First-principles data

Calculations on Mg3BN3 in P6_3/mmc (-1.5% uniaxial strain along [1-100]) with PBEsol (remark: doubtful) yield a static relative permittivity of 9.2.
With PBEsol, we obtain for TiMo5Al2C4 in P3m1 an elastic constant C33 of 359.5 GPa, an elastic constant C44 of 136.0 GPa, a Poisson's ratio ν_H in the Hill approximation of 0.275, a longitudinal wave speed c_L in a polycrystal of 7.277 km/s, a shear sound speed (polycrystalline) of 4.056 km/s and a θ_D from the mean sound velocity of 584.3 K.
With r2SCAN, we obtain for Zr6CuAg in Pm-3 a theoretical band gap of 0.00 eV.
With HSE06, we obtain for MgSiO3 ilmenite (+4.5% uniaxial strain along [0001]) a theoretical band gap of 7.65 eV. Experiment gives unstrained MgSiO3 (enstatite, Pbca) a band gap of 8.8 eV (300 K, normal-incidence specular reflectance).
Calculations on ordered AuPSe1.5S0.5 in P1 with r2SCAN (remark: doubtful: it includes the strain energy of another functional's geometry) yield a ΔH_f of -0.09 eV/atom.
Calculations on MgGeO3 in P21/m (+2.4% biaxial strain in the (001) plane) with HSE06+D3 (remark: without LO-TO splitting) yield a highest phonon wavenumber at q = 0 (without LO–TO splitting) of 854 1/cm. In experiments on unstrained MgGeO3 (R-3), the highest zone-centre phonon is 719 cm⁻¹ (powder, 293 K, Raman spectroscopy).
Calculations on Ba6Se3TeS2 in C2/m with PBEsol yield a ΔH_f of -2.03 eV/atom.
With PBEsol on HSE06 bands + spin-orbit coupling, we obtain for tetragonal SiS2 (-1.5% uniaxial strain along [001]) a spherically averaged electron mobility μ_n (300 K) of 126.4 cm2/V·s, a μ_e along the stress axis at 300 K of 154.4 cm2/V·s, a mean electron mobility transverse to the applied stress at 300 K of 112.4 cm2/V·s, a hole mobility at 300 K averaged over x, y and z of 23.51 cm2/V·s, a μ_h along the stress axis at 300 K of 23.57 cm2/V·s and an average μ_h normal to the stress axis at 300 K of 23.48 cm2/V·s.
With PBEsol, we obtain for MgPbSn4SeS5 in Pm an average volume per atom of 23.7 Å³/atom.
Calculations on NiGaAs in F-43m with LDA yield an average volume per atom of 14.8 Å³/atom.
With r2SCAN+rVV10, we obtain for Zn6PbS6Se in R3m (on the lattice of Zn6HgS6Se) a theoretical band gap of 0.66 eV.
Calculations on rock-salt TiN (-1.2% biaxial strain in the (111) plane) with WC yield a DOS near E_F (about ±0.2 eV) of 0.407 states/eV per atom and a mean magnitude of the group velocity on the Fermi surface of 7.188 10⁵ m/s.